L12 FePd3 (Pm-3m): calculated and measured properties

Formation energy
- calculated, BLYP: -0.097 eV/atom
- calculated, r²SCANh: -0.234 eV/atom
- calculated, rVV10: -0.069 eV/atom
- calculated, r²SCAN+rVV10: -0.155 eV/atom
- calculated, MACE-MPA-0 (a learned potential that was trained on PBE), at its own relaxed structure and not DFT's: -0.102 eV/atom
- calculated, PBE0: -0.33 eV/atom
- calculated, PBE: -0.102 eV/atom
- calculated, PBEsol: -0.079 eV/atom
- calculated, HSE06: -0.346 eV/atom
- calculated, PBE+D3: -0.084 eV/atom
- calculated, RPA, on the r²SCAN structure: -0.25 eV/atom
- calculated, LDA: -0.009 eV/atom
- calculated, r2SCAN: -0.156 eV/atom
- calculated, r²SCAN+D3: -0.15 eV/atom
- measured: -63.99 kJ/mol, or -0.1658 eV/atom (formation enthalpy, high-temperature direct synthesis calorimetry)

C11
- calculated, PBE: 224.6 GPa
- calculated, revPBE: 218.3 GPa
- calculated, EAM (force field): 242.2 GPa
- calculated, r2SCAN: 249 GPa
- calculated, SevenNet-0 (machine-learned potential): 191.7 GPa
- calculated, SevenNet-l3i5 (machine-learned potential): 255.3 GPa
- calculated, MACE-MPA-0 (machine-learned potential): 237.5 GPa
- calculated, PET-OMat-S (machine-learned potential): 196.6 GPa
- calculated, PBEsol: 263.4 GPa
- measured: 206 GPa (L12 ordered (Cu3Au type), 80 K)

C44
- calculated, PBE: 92.07 GPa
- calculated, EAM (force field): 84.29 GPa
- calculated, PET-OMat-S (machine-learned potential): 93.59 GPa
- calculated, SevenNet-l3i5 (machine-learned potential): 86.37 GPa
- calculated, MACE-MPA-0 (machine-learned potential): 110.9 GPa
- calculated, SevenNet-0 (machine-learned potential): 75.32 GPa
- calculated, PBEsol: 109.2 GPa
- calculated, r2SCAN: 100 GPa
- calculated, revPBE: 95.89 GPa
- measured: 90 GPa (L12 ordered (Cu3Au type), 80 K)